Simulation summary

Crystal  Symmetry  System  Theory  Result  measured
Co3Pd2  I4/mmm  spins alternating (110) planes  PBEsol  atomic volume 12.1 Å^3/atom  -
zincblende mercuric selenide  -  +2.4% biaxial strain parallel to (111)  Stillinger-Weber (force field)  atomic volume 28.9 Å^3/atom  unstrained HgSe (F-43m): volume 28.07 Å³/atom (diffraction)
AlSc2N3  I4/mmm  -  PBE  ρ 4.122 g/cc; average distance from each atom to its closest neighbor 2.102 angstrom; a-axis length 3.129 angstrom; c lattice constant 13.07 angstrom; average nearest-neighbor distance at the 6-coordinate Al site 2.169 angstrom  -
cuprous iodide (CuI)  P3m1  -2% biaxial strain parallel to (0001)  r2SCAN+D3(BJ)  a-axis length 4.015 angstrom; c lattice constant 21.72 angstrom; ρ 6.258 g/cc; average distance from each atom to its closest neighbor 2.586 angstrom; shortest bond length from I to its first coordination sphere 2.585 angstrom; maximum distance from I to its first-shell neighbors 2.648 angstrom  unstrained CuI (marshite, cubic, F-43m): density 5.68 g/cm³ (specific gravity)
Na2TaNbO6  P4/mmm  -  SevenNet-0 (machine-learned potential)  atomic volume 12.8 Å^3/atom  -
KH2PO3S  Cm  -  PBE  directionally averaged hole effective mass (harmonic mean) 7.195 mₑ  -
stannite Ag2ZnGeS4  -  -  PBE  atomic volume 22.0 Å^3/atom  -
Sr2BiTaO6  Pmm2  -  rev-vdW-DF2  computed electronic band gap 1.78 eV  -